Calculated properties

| Crystal | Symmetry | Case | Method | Result | expt. |
|---|---|---|---|---|---|
| SrGeV2O8 | P-3, #147 | - | HSE06+BSE | binding energy of the lowest direct exciton 1.867 eV; energy of the lowest bright exciton 3.532 eV; refractive index at 589 nm with excitons 2.003 | - |
| Fe3Co4Si | I41/amd | - | MACE-MPA-0 (machine-learned potential) | transverse speed of sound in a polycrystal 3.574 km/s; elastic Debye temperature 529.1 K | - |
| tetragonal perovskite SrZrO3 | - | at 3 GPa | DFT-LDA | volume 13.2 Å³/atom | SrZrO3 (Pnma) at ambient pressure: volume = 13.79 Å³/atom (diffraction) |
| Mg7Sn | Fm-3m | +1% biaxial strain in the (001) plane | SOGGA11 | volume 24.6 Å³/atom | - |